ThWO4(TeO3) (P21/c): calculated and measured properties

### Volume
| source | value | notes |
|---|---|---|
| measured | 13.47 Å³/atom | 293 K, diffraction |
| r2SCAN | 13.59 Å³/atom | calculated |